First-principles data

| formula | space group | expt. | theory | result |
|---|---|---|---|---|
| silver tetrathioarsenate | Pmn21, #31 | a = 7.801, b = 6.973, c = 6.567 Å (diffraction, on the paper's own axes) | HSE06 | a-axis length 7.910 Å; unit cell dimension b 6.990 Å; lattice constant c 6.654 Å; crystallographic density Dx 4.755 g cm⁻³; average nearest-neighbor distance 2.319 Å; minimum first-shell distance around As 2.175 Å |
| Ba8Cu3Pd3Zn2 | P1 | - | SevenNet-l3i5 (machine-learned potential) | formation enthalpy -0.33 eV atom⁻¹ |
| BeCdSnPbP4 | I-4, #82 | - | HSE06 | volume per atom 23.0 Å³/atom |
| InGaAl2N3P | Ima2, #46 | - | PET-OMat-S (machine-learned potential) | volume per atom 14.4 Å³/atom |